r²SCAN predicts that Al substituting for Ni in MgY2Ni (P4/mmm) (12.5% Al) has a cell length a of 3.485 Å, a cell parameter along the c axis of 7.813 Å, a ⟨d⟩ from the doped site to its 8 NNs of 3.048 Å and an atomic volume change ΔΩ/Ω0 of 0.917 %. r²SCAN gives B₅N₄P (Imm2, #44) a cell length a of 2.691 Å, a b-axis length of 13.60 Å and a cell parameter along the c axis of 3.803 Å. r²SCAN gives a Sn substitutional (Sn_W) in wolfram (1-in-54 replacement) a cell length a of 3.174 Å, a ⟨d⟩ from the doped site to its 8 NNs of 2.814 Å and an atomic volume change ΔΩ/Ω0 of 0.428 %. HSE predicts that Rb₅H₃Cl₂ (C2/m, #12) has a cell length a of 15.52 Å, a b-axis length of 4.424 Å, a cell parameter along the c axis of 11.19 Å, a density of 2.655 g/cm^3, a mean nearest-neighbor separation of 2.968 Å and a ∠(a, c) of the conventional cell of 125.3 °. r²SCAN predicts that an Au substitutional (Au_Si) in hexagonal diamond elemental silicon (P6₃/mmc, #194) (1-in-48 replacement) has a cell length a of 3.818 Å, a cell parameter along the c axis of 6.395 Å, a ⟨d⟩ from the doped site to its 4 NNs of 2.404 Å and an atomic volume change ΔΩ/Ω0 of 0.135 %. r²SCAN gives Pt substituting for Ni (Pt_Ni) in Ni₃Ga₇ (Im3̄m, #229) (1-in-12 replacement) a cell length a of 8.398 Å, a ⟨d⟩ from the doped site to its 9 NNs of 2.568 Å and an atomic volume change ΔΩ/Ω0 of 1.409 %. GGA-PBEsol predicts that Cd substituting for Ga (Cd_Ga) in BaSbGaS₄ (P2₁/m, #11) (1-in-4 replacement) has a cell length a of 6.822 Å, a b-axis length of 6.588 Å, a cell parameter along the c axis of 8.432 Å, a ⟨d⟩ from the doped site to its 4 NNs of 2.489 Å and an atomic volume change ΔΩ/Ω0 of 0.610 %. r²SCAN predicts that RuAsP (P2/m) has a cell length a of 5.278 Å, a b-axis length of 2.952 Å, a cell parameter along the c axis of 6.059 Å and a ∠(a, c) of the conventional cell of 91.69 °. r²SCAN gives Mn substituting for Ni (Mn_Ni) in Ti₄NiC₂ (Cmcm, #63) (1-in-6 replacement) a cell length a of 3.077 Å, a b-axis length of 10.24 Å, a cell parameter along the c axis of 10.98 Å, a ⟨d⟩ from the doped site to its 6 NNs of 2.453 Å and an atomic volume change ΔΩ/Ω0 of -0.050 %. r²SCAN predicts that InBiO₂ (R3̄m, #166) has a cell length a of 3.352 Å and a cell parameter along the c axis of 20.72 Å. r²SCAN gives SrNiSi₂ (R3m, #160) a cell length a of 3.913 Å and a cell parameter along the c axis of 17.45 Å. r²SCAN gives HgZn3Se4 (Cm) a cell length a of 13.59 Å, a b-axis length of 4.079 Å, a cell parameter along the c axis of 14.23 Å and a ∠(a, c) of the conventional cell of 99.77 °. r²SCAN gives Ta substituting for Ti (Ta_Ti) in ScTiSi (P4/nmm, #129) (1-in-8 replacement) a cell length a of 3.894 Å, a cell parameter along the c axis of 7.216 Å, a ⟨d⟩ from the doped site to its 8 NNs of 2.725 Å and an atomic volume change ΔΩ/Ω0 of 0.263 %. r²SCAN predicts that ZrWN (P4/nmm) has a cell length a of 3.010 Å and a cell parameter along the c axis of 9.593 Å. r²SCAN predicts that As substituting for Cu (As_Cu) in stannite Cu₂ZnGeTe₄ (1-in-8 replacement) has a cell length a of 6.110 Å, a cell parameter along the c axis of 12.08 Å, a ⟨d⟩ from the doped site to its 4 NNs of 2.814 Å and an atomic volume change ΔΩ/Ω0 of 3.590 %. HSE predicts that caesium silver iron chloride (Fm3̄m, #225) (remark: not the ground state) has a cell length a of 10.38 Å, a density of 3.814 g/cm^3, a mean nearest-neighbor separation of 2.698 Å and a shortest interatomic distance d_min of 2.406 Å. In experiments on it, a = 10.27 Å (295 K, powder X-ray diffraction).